DFT results

With DFT-PBEsol, we obtain for monoclinic CoNi3Si4Ti4 [Pm] (-3% uniaxial strain parallel to [010]) an average volume per atom of 12.6 Å^3/atom.
Calculations on monoclinic carbon dioxide [C2/c] with optPBE-vdW yield an average volume per atom of 15.7 Å^3/atom. As measured, CO2 (Pa-3) has a volume of 14.82 Å³/atom (150 K, diffraction).
With WC, we obtain for tetragonal BeTe2Zn [P-4m2] an average volume per atom of 24.8 Å^3/atom.
With DFT-PBEsol, we obtain for tetragonal AlGaOSc6 [I-4m2] an average volume per atom of 18.3 Å^3/atom.